Q: What does DFT (PBEsol) give for rhombohedral Ca1 O6 Te1 Zn2 in R3, rhombohedral?
A: The average volume per atom is 12 A^3/atom.

Task: estimate the DFT-LDA result for 2H-NbS2 in P63/mmc (+3% uniaxial strain along [11-20], other dimensions held).
Answer: lowest Γ-point phonon frequency excluding acoustic modes (imaginary reported as negative) 40.76 1/cm

Q: What does DFT (PBEsol) give for tetragonal Ge1 K2 O4 Zn1 in I-4, tetragonal (remark: without LO-TO splitting)?
A: The top zone-centre optical mode is 748 1/cm.
In experiments on Ge1 K2 O4 Zn1 (Pca21), the highest zone-centre phonon is 801.5 cm⁻¹ (powder, Raman).

Task: estimate the MS2 result for CuPt-ordered GaAlAs2 in R3m, rhombohedral (under 2 GPa).
Answer: average volume per atom 22 A^3/atom

Q: What does r2SCAN meta-GGA give for triclinic LiC2HO2 in P-1, triclinic (uniaxial strain ∥ [100]: -1.5%)?
A: The lowest Γ-point phonon frequency excluding acoustic modes (imaginary reported as negative) is 106.9 1/cm, the direction-averaged optical dielectric constant is 2.675 and the direction-averaged n(0) is 1.636.

Task: estimate the HSE06+BSE result for t-hafnium(IV) oxide (under 5 GPa).
Answer: refractive index at 589 nm including excitonic effects 2.302
In experiments on HfO2 (phase not stated) at ambient pressure, the refractive index is 1.95 (infrared).

Q: What does r2SCAN meta-GGA give for YAlO3 in R32?
A: The mass density is 4.787 g/cm³, the nearest-neighbor distance averaged over all atoms is 2.007 Å, the lattice constant a is 5.349 Å, the unit-cell parameter c is 13.77 Å and the mean bond length between the Y site and its 6 nearest neighbours is 2.268 Å.
Experimentally, YAlO3 (perovskite, Pnma) has a density of 5.37 g/cm³ (single crystal).

Task: estimate the PET-OMat-S (machine-learned potential) result for TiMn2 in I4/mmm (remark: without LO-TO splitting).
Answer: top zone-centre optical mode 319 1/cm

Task: estimate the DFT (PBEsol) result for tetragonal sodium zinc arsenide (NaZnAs) in P4/nmm, tetragonal.
Answer: computed VBM–CBM gap 0.4 eV

Task: estimate the HSE06 hybrid DFT result for triclinic As1 Cd1 P3 Sn2 Zn1 in P1, triclinic ((001) biaxial strain, ε = -1%).
Answer: lattice constant a 5.778 Å, b lattice parameter 5.798 Å, unit-cell parameter c 7.134 Å, mass density 4.933 g/cm³, nearest-neighbor distance averaged over all atoms 2.460 Å and smallest first-neighbour distance of cadmium 2.551 Å

Task: estimate the N12 result for tetragonal calcium zinc silicide (CaZnSi) in I4_1md, tetragonal.
Answer: ΔHf -0.3 eV per atom

Q: What does HSE06 hybrid DFT give for rhombohedral silver chloride (AgCl3) in R-3m, rhombohedral?
A: The ΔHf is -0.2 eV per atom.